| Compound | Space group | Case | Theory | Result | lab value |
|---|---|---|---|---|---|
| B6Sb5P | P31m | +3% shear strain between [11-20] and [0001] | DFT (PBEsol) | calculated minimum vertical band gap 0.974 eV | - |
| Mg2H2O3 | P-3m1 | -2% uniaxial strain along [11-20] | N12 | calculated minimum vertical band gap 4.206 eV | - |
| MgLu2SnO6 | R-3 | - | DD-RSH-CAM | calculated minimum vertical band gap 7.202 eV | - |
| zircon-type BiVO4 | - | +1.5% uniaxial strain along [001] | revTPSS | calculated minimum vertical band gap 2.513 eV | - |
| B2PAs | P-4m2 | +1.5% biaxial strain in the (100) plane | DD-r2SCANH | calculated minimum vertical band gap 1.960 eV | - |
| Na2ZnO2 | I4/mmm | - | hybrid DFT (HSE06) | calculated minimum vertical band gap 3.309 eV | - |
| Zn2SnSiO6 | R3 | +3.6% biaxial strain in the (11-20) plane | N12-SX | calculated minimum vertical band gap 3.628 eV | - |
| Tl3VO4 | Imm2 | -1.5% uniaxial strain along [100] | hybrid DFT (HSE06) | calculated minimum vertical band gap 3.598 eV | - |
| chalcopyrite CdGeP2 | - | +1% biaxial strain in the (001) plane, other dimensions held | DFT (r2SCAN) | calculated minimum vertical band gap 1.103 eV | unstrained CdGeP2 (I-42d): band gap 1.8 eV |
| Mg4SSe3 | Pm-3m | - | rMGGAC | calculated minimum vertical band gap 3.055 eV | - |
| SrBO3 | P1 | on the lattice of BaBO3 | DD-PBE0+SOC | calculated minimum vertical band gap 7.863 eV | - |
| Hf2NbIrO8 | Cmm2 | - | hybrid DFT (HSE06) | calculated minimum vertical band gap 2.151 eV | - |
| ZnO | I4cm | -4.5% biaxial strain in the (110) plane | DD-r2SCANH | calculated minimum vertical band gap 3.345 eV | unstrained ZnO (P63mc): band gap 3.37 eV (300 K) |
| Pt2ZrTiS4Se4 | C2/m | on the lattice of Hf2ZrTiS4Se4 | HSE06+D3(BJ) | calculated minimum vertical band gap 0.996 eV | - |
| Pb3MgSe2Te2 | R3m | +1% biaxial strain in the (10-10) plane | hybrid DFT (HSE06) | calculated minimum vertical band gap 1.139 eV; strain energy per atom 1.339 meV per atom; average in-plane stress (σxx + σyy)/2 (tensile > 0) 0.699 GPa | - |
| KNaLi2Te2 | P4mm | - | WC | calculated minimum vertical band gap 2.040 eV | - |
| fluorite-type SrCl2 | - | -2.4% biaxial strain in the (111) plane | evGW0@r2SCAN | calculated minimum vertical band gap 8.393 eV | unstrained SrCl2 (Fm-3m): band gap 7.5 eV (Cl K and L2) |
| AlInGa2N2As2 | Pm | - | r2SCAN+SOC | calculated minimum vertical band gap 0.274 eV | - |
| LiH2I | Pmmn | - | PBEsol0 | calculated minimum vertical band gap 6.225 eV | - |
| K4SSe | C2/m | - | hybrid DFT (HSE06) | calculated minimum vertical band gap 2.604 eV | - |
| Ba2HFI2 | P-4m2 | - | vdW-DF2 | calculated minimum vertical band gap 3.758 eV | - |
| Kr | Pm-3n | - | RS-DDH | calculated minimum vertical band gap 11.74 eV | Kr (solid, Fm-3m): band gap 11.61 eV |
| AlInO2 | I4mm | +1% uniaxial strain along [110] | r2SCAN+D4 | calculated minimum vertical band gap 2.980 eV | - |
| SrPtO3 | Imma | +1% biaxial strain in the (100) plane | HISS | calculated minimum vertical band gap 2.216 eV; strain energy per atom 2.915 meV per atom; average in-plane stress (σxx + σyy)/2 (tensile > 0) 3.834 GPa | - |
| α-cristobalite GeO2 | P41212 | -1.5% biaxial strain in the (100) plane, other dimensions held | hybrid DFT (HSE06) | calculated minimum vertical band gap 5.462 eV | unstrained GeO2 (rutile, P42/mnm): band gap 4.68 eV (10 K, optical absorption) |
| InAlWO6 | P-31c | +3% biaxial strain in the (0001) plane, other dimensions held | DFT (r2SCAN) | calculated minimum vertical band gap 2.999 eV | - |
| Al5P3Sb2 | R3m | - | hybrid DFT (HSE06) | calculated minimum vertical band gap 1.318 eV | - |
| CaGeF6 | Fm-3m | - | hybrid DFT (HSE06) | calculated minimum vertical band gap 8.761 eV | - |
| 6H-SiC | P63mc | +2.4% biaxial strain in the (0001) plane | DFT (PBEsol) | calculated minimum vertical band gap 3.009 eV | unstrained SiC (3C, F-43m): smallest direct gap 6.0 eV (298 K) |
| CaMgSe2 | R-3m | - | AM05 | calculated minimum vertical band gap 2.724 eV | - |
| Ca2SeTe | P4/mmm | - | DFT (PBEsol) | calculated minimum vertical band gap 1.544 eV | - |
| SnZrCl6 | R-3 | +1.6% uniaxial strain along [0001] | hybrid DFT (HSE06) | calculated minimum vertical band gap 3.388 eV; strain energy per atom 0.450 meV per atom; uniaxial stress (tension positive) 0.306 GPa | - |